First-principles data

formula	space group	method	remark	calculated E_gap [eV]	expt.
TeSeO4	No. 84	HSE06+D3	-	4.8	-
CaSnN2	No. 141	HSE06	-	2.3	CaSnN2 (R-3m): band gap = 2.3 eV (UV-vis diffuse reflectance)
BeI2	No. 33	DD-RSH-CAM with spin-orbit coupling	-	5.7	-
BaSiO3	No. 19	DD-r2SCANH with spin-orbit coupling	-	8.3	-
Ga2SbP	No. 122	G0W0 with spin-orbit coupling	-	1.5	-
AlSbO4	No. 65	DD-RSH-CAM with spin-orbit coupling	-	5.4	-
AlAsO4	Cmmm	HSEsol	-	3.9	-
Li2La2Pr4Ga	No. 139	r²SCAN	4f levels left out	0.0	-